Computed values

Formula & Space group & System & Method & Remark & Result & measured \\
\hline
ordered InP$_{0.4}$As$_{0.6}$(11-20) & R3m & 4.2 Å thick layer & DFT (PBEsol) & - & average distance from each atom to its closest neighbor 2.538 Å; z$_{max}$ − z$_{min}$ of the slab's atomic positions 2.808 Å; minimum atomic pair distance r$_{min}$ 2.482 Å & - \\
V$_{2}$Zr & I4$_{1}$/amd & hafnium-for-zirconium substitution, -1.2% biaxial strain in the (001) plane, 1/8 doping & BLYP & - & electronic DOS in a window of about ±0.4 eV centered on the Fermi energy 1.684 states/eV per atom & - \\
AlGa$_{4}$InSb$_{6}$ & P3m1 & neutral antimony vacancy defect (site 1 of 6), 36-site supercell, all Δμ = 0 relative to the elemental phases & DFT (PBE) & doubtful & defect formation enthalpy ΔH$_{f}$ 2.6 eV & - \\
SnHfO$_{4}$(001) & P2$_{1}$/c & 5.4 Å thick layer & DFT (PBEsol) & - & electron affinity χ 4.6 eV & - \\
Al$_{5}$GaP$_{3}$As$_{3}$ & P3m1 & neutral phosphorus self-interstitial, 48-site supercell, all Δμ = 0 relative to the elemental phases & DFT-LDA & doubtful: it includes the strain energy of another functional's geometry & defect formation enthalpy ΔH$_{f}$ 2.9 eV & - \\
Rh3Pb2Se2 & R-3m & Al substituting for Pb (6-fold site), 1 in 8 & DFT-LDA & doubtful: it includes the strain energy of another functional's geometry & substitution energy -0.4 eV & - \\
Pb$_{3}$MgSe$_{4}$ & R-3m & - & PBE0 & - & calculated widest DOS gap near the Fermi level E$_{F}$ 1.369 eV; calculated energy gap between occupied and unoccupied states 1.369 eV & - \\
TaB & Fm-3m & - & PET-OMAD-S (machine-learned potential) & - & mean atomic volume 12 Å3/atom & TaB (Cmcm): volume = 11.21 Å³/atom (diffraction) \\